HSE06 predicts that Ag2ZnSiTe4 in I-42m has a theoretical least direct gap of 0.95 eV.
HSE06 gives La3SbN2 in Pmmn a theoretical least direct gap of 0.22 eV and a theoretical band gap with spin-orbit coupling of 0.24 eV.
HSE06+D3 predicts that CeNBr in P4/nmm has a theoretical least direct gap of 2.56 eV, a theoretical band gap with spin-orbit coupling of 2.42 eV, a density of 6.79 g/cm³ and an energy above competing phases of -9 meV/atom.
r2SCANh gives Ti7SnO16 in P1 a theoretical least direct gap of 3.78 eV, a theoretical band gap with spin-orbit coupling of 3.77 eV, a density of 4.52 g/cm³ and an energy above competing phases of 24 meV/atom.
HSE06 gives CBTS (BaCu2SnS4) in P3_121 a theoretical least direct gap of 1.65 eV. Experimentally, it has a band gap of 1.88 eV (UV-vis diffuse reflectance).
HSE06 gives PrInTe2 in R-3m (remark: 4f levels left out) a theoretical least direct gap of 1.14 eV.
HSE06 gives K2Ba2Te2O9 in P6_3/mmc a theoretical least direct gap of 4.58 eV and a theoretical band gap with spin-orbit coupling of 4.59 eV.
HSE06 gives MgHgZn2S4 in I-42m a theoretical least direct gap of 2.69 eV and a theoretical band gap with spin-orbit coupling of 2.67 eV.
HSE06 predicts that strontium tellurate (SrTeO4) in Pbcn has a theoretical least direct gap of 4.34 eV.
HSE06 gives CuMg2GaS4 in I-42m a theoretical least direct gap of 3.01 eV and a theoretical band gap with spin-orbit coupling of 3.00 eV.
HSE06 gives HoInGe2O7 in C2 (remark: 4f levels left out) a theoretical least direct gap of 4.74 eV and a theoretical band gap with spin-orbit coupling of 4.74 eV.
HSE06 predicts that monoclinic bismuth scandate has a theoretical least direct gap of 4.18 eV, a density of 7.26 g/cm³ and an energy above competing phases of 36 meV/atom.